Calculated properties

[HSE06] wurtzite cadmium telluride(10-10) slab, 12.1 Å film: computed bandgap = 1.97 eV; vs measured: CdTe (P63mc): band gap 1.47 eV (film, UV-Vis absorption)
[HSE06@PBE] Sn2SSe3 in Pc, 2D sheet, 2 layers: computed bandgap = 1.51 eV
[HSE06] Ga3Te2S, sheet: computed bandgap = 2.43 eV
[PBE+D3(BJ)] 1T-tantalum diselenide, 2D sheet, 4 layers: computed bandgap = 0.00 eV; vs measured: bulk TaSe2 (2H, P63/mmc): band gap 0 eV (a metal, no gap)
[r2SCAN] WNbO4(100) slab in Cmmm, 10.5 Å film: computed bandgap = 0.00 eV
[PBE] ScSbSTe2 in Cm: computed bandgap = 0.00 eV
[HSE06@PBE] defect stannite zinc indium selenide(101) slab in I-42m, 10.2 Å film: computed bandgap = 1.92 eV; vs measured: ZnIn2Se4 (I-42m): band gap 1.82 eV (film, 293 K, optical absorption)
[HSE06] PbTiSrBaO6 in Pmm2: computed bandgap = 2.52 eV
[PBEsol] CoMnGe2 in P6/mmm: computed bandgap = 0.00 eV
[PBE] rocksalt lead telluride(001) slab, 9.6 Å film: computed bandgap = 0.80 eV; vs measured: bulk PbTe (rock-salt, Fm-3m): band gap 0.3 eV
[LDA] PtSnNbS6, 2D sheet: computed bandgap = 0.00 eV
[HSE06@PBE] wurtzite AlP in P63mc, (10-10) surface, 13.4 Å film: computed bandgap = 2.49 eV; vs measured: bulk AlP (F-43m): band gap 2.45 eV (300 K)
[HSE06@PBE] Sb2SSeI2 in Pmc21: computed bandgap = 1.94 eV
[PBE] Cd2TeSe in P4/mmm: computed bandgap = 0.00 eV
[rVV10] WSTe in R3m, 2D sheet, 2 layers: computed bandgap = 0.00 eV
[r2SCAN] ZrTiO4 (zirconium titanate) in P21, (001) surface, 15.4 Å film: computed bandgap = 3.01 eV; vs measured: bulk ZrTiO4 (alloy, Pbcn): band gap 3.65 eV (diffuse reflectance at room temperature)
[HSE06@PBE] vacancy-ordered double perovskite cesium hexabromostannate in Fm-3m: computed bandgap = 2.36 eV
[PBEsol+D3] BiSbI6 in R3, sheet, 1 layer: computed bandgap = 2.28 eV
[HSEsol] GeSb2Se2Te2 in R3m, sheet, 1 layer: computed bandgap = 0.78 eV
[HSE06] zinc-blende BP in F-43m, (110) surface, 9.6 Å film: computed bandgap = 1.23 eV; vs measured: bulk BP (zinc blende, F-43m): band gap 2.0 eV
[PBE] SiGe in C2/m: computed bandgap = 0.48 eV; vs measured: Si0.5Ge0.5 (alloy, amorphous): optical gap 1.43 eV (film, hydrogenated a-Si,Ge:H, about 50 at.% Ge, magnetron sputtered, Tauc plot)
[HSE06@PBE] Zr2SrBa3O8 in Amm2: computed bandgap = 5.05 eV
[PBE0@PBE] ZnMgO2 in P3m1: computed bandgap = 4.22 eV; vs measured: Mg0.5Zn0.5O (alloy): band gap 4.5 eV (film)
[HSE06] γ-indium monoselenide in R3m: computed bandgap = 1.02 eV; vs measured: band gap 1.25 eV (γ, single crystal, 298 K, PL peak energy, exfoliated multilayer flake about 20 nm thick, photoluminescence)